Calculated properties

With HSE06, we obtain for a substitutional Ta impurity at the Nb site (site 3 of 3) in Nb3WV2C6 [Pm] (sublattice concentration 1/6) an electronic density of states near the Fermi level (within about 0.4 eV) of 0.291 states/eV per atom.
With HSE06, we obtain for the (111) surface of Fe2Rh6B [Fm-3m] (17.9 Å film) a calculated bandgap energy of 0.00 eV.
With HSE06, we obtain for ullmannite-type IrSbSe (001) (9.3 Å thin film) a γ_surf of 1.25 J m-2.
Calculations on LaInAl [Pnma] with r2SCAN+D3(BJ)+SOC yield an electronic density of states near the Fermi level (within about 0.4 eV) of 0.638 states/eV per atom.
With HSEsol, we obtain for a substitutional Zr impurity at the Ti site (site 1 of 2) in NbTi2SnS8 [C2] (sublattice concentration 1/8) an electronic density of states near the Fermi level (within about 0.4 eV) of 0.228 states/eV per atom.
Calculations on MnFeB2 (010) [Amm2] (4.3 Å thin film) with r2SCAN+rVV10 yield a γ_surf of 3.59 J m-2.
With HISS, we obtain for YIr2P2 (100) [P4/nmm] (4.1 Å thin film) (remark: doubtful: it includes the strain energy of another functional's geometry) a γ_surf of 1.64 J m-2.
With MACE-MPA-0+D3(BJ) (machine-learned potential), we obtain for ZnIn2S4 (indium zinc sulfide) [Cm] a V/N of 22.7 Å3/atom. In the lab, ZnIn2S4 (R3m) shows a volume of 22.65 Å³/atom (diffraction).
Calculations on a substitutional W impurity at the Hf site (13-fold site) in Hf5Te4 [I4/m] (sublattice concentration 1/15) with SevenNet-0 (machine-learned potential) yield a substitution energy E_sub of 1.72 eV.
Calculations on ordered Ta0.5Nb0.5NiAl2 (010) [Cm] (7.5 Å thin film) with PET-OMat-S (machine-learned potential) yield a γ_surf of 1.73 J m-2.
With LDA, we obtain for UCuAs2 (100) [P4/nmm] (3.9 Å thin film) an electronic density of states near the Fermi level (within about 0.2 eV) of 1.996 states/eV per atom, a spin polarization ratio near the Fermi energy of 94.17 % and a largest atomic spin magnetic moment of 1.110 μB.
With PBEsol, we obtain for a neutral Fe-on-Ni antisite in MnFe2Ni [P-6m2] (36-atom simulation cell) (remark: doubtful) an electronic density of states near the Fermi level (within about 0.4 eV) of 1.241 states/eV per atom, a spin polarization ratio near the Fermi energy of -8.72 % and a largest atomic spin magnetic moment of 2.184 μB.
With HSE06, we obtain for AuCu4Sn3 [Pmm2] an electronic density of states near the Fermi level (within about 0.4 eV) of 0.314 states/eV per atom.
With PBEsol, we obtain for a (0001) slab of V4Mo (film thickness ~9 Å, {111}-oriented with respect to the parent cubic axes, Ta in place of the outermost V) an electronic density of states near the Fermi level (within about 0.2 eV) of 1.520 states/eV per atom.
With PBEsol, we obtain for Nb substituting for Sc in ScZrRuIn [P4mm] (1 in 8) a substitution energy E_sub of 1.54 eV.
Calculations on Cd substituting for In (site 1 of 3) in In3Ga3P2Sb4 [Cm] (1 in 9) with r2SCAN+SOC yield an electronic density of states near the Fermi level (within about 0.4 eV) of 0.127 states/eV per atom.
Calculations on ZrMoN2 (10-10) [P31m] (15.1 Å thin film) with r2SCAN yield a mean nearest-neighbour distance of 2.050 Å, a vertical distance between the film's topmost and bottommost nuclei of 13.82 Å and a shortest interatomic distance d_min of 1.817 Å.
Calculations on In5NP2Sb2 [R3m] with PET-OMat-S (machine-learned potential) yield a bulk modulus K of 47 GPa.
With PBEsol, we obtain for a neutral Te vacancy defect (site 2 of 5) in ordered Cd0.2Hg0.6Zn0.2Te [Cm] (30-atom host supercell, chemical potentials taken from the elemental phases) a defect formation energy of 1.55 eV.
With r2SCAN, we obtain for LaAu2ZnGa2 (11-20) [P-3m1] (8.7 Å thin film) a work function Φ of 3.97 eV.
With r2SCAN, we obtain for Cs2RuF2IBr3 [Fmm2] a largest atomic spin magnetic moment of 1.646 μB.
Calculations on Sn substituting for Au in A15 Ta3Au [Pm-3n] (1 in 16) with r2SCAN+SOC yield an electronic density of states near the Fermi level (within about 0.4 eV) of 0.994 states/eV per atom.
Calculations on MgCu5 (100) [C2/m] (3.9 Å thin film) with r2SCAN yield a mean nearest-neighbour distance of 2.481 Å, a vertical distance between the film's topmost and bottommost nuclei of 2.441 Å and a shortest interatomic distance d_min of 2.441 Å.
With HSE06, we obtain for a substitutional S impurity at the Se site in Ba2Ag2NiO2Se2 [I4/mmm] (sublattice concentration 1/8) (remark: doubtful: it includes the strain energy of another functional's geometry) a substitution energy E_sub of 0.20 eV.